| formula | space group | case | theory | remark | result | experiment |
|---|---|---|---|---|---|---|
| Zn3TeSe2 | Cc | - | r2SCAN+rVV10 | - | share of the equilibrium shape on its main form of face 32 %; sphericity of the equilibrium shape 0.904 | - |
| Cs2ZrO3 | Cmcm | - | r2SCAN | - | formation energy -2.7 eV/atom | - |
| PbCaO3 | P-1 | - | r2SCAN | - | magnetic moment 0.0 μB/atom | - |
| Ga3IrTi2 | P63/mmc | (11-20) slab | r2SCAN | - | surface energy 1.5 J/m2 | - |
| ScNi2Ga | P63/mmc | (10-12) surface, no spin | r2SCAN | - | surface energy 1.7 J/m2 | - |
| Ru8La3B6 | Fmmm | - | PBEsol | - | magnetic moment 0.0 μB/atom | - |
| Cr2GaC MAX phase | P63/mmc | - | PBEsol | - | bulk modulus 191 GPa | bulk modulus = 188 GPa (powder, synchrotron XRD in a diamond anvil cell to 50 GPa) |
| Zn4KAs2P | P4/mmm | - | r2SCAN+rVV10 | - | shear modulus 22 GPa; Young's modulus 57 GPa | - |
| InTm2Te | Cmcm | - | r2SCAN | - | energy of the cheapest swap of two unlike atoms 1.03 eV | - |
| CrB11S12O54 | P1 | - | r2SCAN+rVV10 | the magnetic order is undecided | largest atomic moment 2.26 μB; magnetisation 0.04 T; lead of parallel spins over the best other order 0.0 meV per magnetic atom | - |
| Ta2CoSi2 | C2/m | (11-2) surface | r2SCAN | - | surface energy 2.4 J/m2 | - |
| NiCoZr | Imma | - | r2SCAN | - | density 8.36 g/cm³; energy above competing phases 61 meV/atom; cohesive energy 5.31 eV/atom; states at Fermi level 0.85 per eV per atom | - |
| Al2SrGe2O8 | P-3 | - | r2SCAN | - | depth of the self-trapped hole's level 2.93 eV; hole self-trapping energy 1.258 eV | - |
| UAc3O7 | Cmcm | - | HSE06 | - | formation energy -3.6 eV/atom | - |
| GaSiO3 | P21 | - | HSE06 | - | theoretical band gap 1.7 eV | - |
| Hf2Mo2C3 | C2/m | - | r2SCAN | - | surface energy of the lowest termination of the easiest face at the C-rich limit 1.96 J/m²; work function of the lowest termination of the easiest face at the C-rich limit 3.77 eV | - |
| Rb2As3 | Fmmm | - | HSE06 | - | theoretical band gap 0.9 eV | - |
| NiEuN | P42/mmc | - | r2SCAN | - | density 8.00 g/cm³; energy above competing phases -5 meV/atom; cohesive energy 4.70 eV/atom; states at Fermi level 0.89 per eV per atom | - |
| Sc6SiS5 | C2/m | (10-1) surface | r2SCAN | - | work function 3.0 eV | - |
| CdHgSeS | R3m | (02-21) slab | r2SCAN+rVV10 | - | surface energy 0.5 J/m2 | - |
| Ga2MgLi6 | P-3m1 | - | r2SCAN+rVV10 | - | formation energy -0.2 eV/atom | - |
| Sr8Mn4Ge7SiO4S24 | Cm | - | r2SCAN | - | shear modulus 20 GPa; Young's modulus 53 GPa | - |
| AgIn5Te8 | P-42m | (001) surface | r2SCAN+rVV10 | - | surface energy 0.3 J/m2 | - |
| RhNbSi | Pnma | (112) slab | r2SCAN | - | surface energy 2.4 J/m2 | - |
| BeMgSe2 | I-42d | (110) slab | r2SCAN+rVV10 | - | surface energy 0.6 J/m2 | - |
| chalcopyrite ZnSiAs2 | - | - | r2SCAN | - | density 4.71 g/cm³; energy above competing phases -106 meV/atom; cohesive energy 3.25 eV/atom | density = 4.7 g/cm³ (chalcopyrite) |
| Al10Si2O19 | Cmc21 | - | the study of doping limits (r2SCAN, against HSE06's band edges) | - | n-type doping limit below the conduction-band bottom 2.45 eV | - |
| Al2Ge2O7 | C2/c | (11-1) slab | r2SCAN | - | semilocal electron affinity 3.70 eV; semilocal ionisation energy 8.14 eV | - |
| Pb4Hg | R-3m | (0001) slab | RPBE | relaxed again to a volume 8% larger than its try's | adsorption energy of N by RPBE 1.94 eV | - |
| Zr5Sb3Se | P63/mcm | (0001) slab | r2SCAN | - | surface energy 1.1 J/m2 | - |
| AlRu4Ge3 | P4/mmm | (104) slab | r2SCAN | - | work function 4.8 eV | - |
| GaSr4Sb | Pnma | (111) slab | r2SCAN+rVV10 | - | surface energy 0.7 J/m2 | - |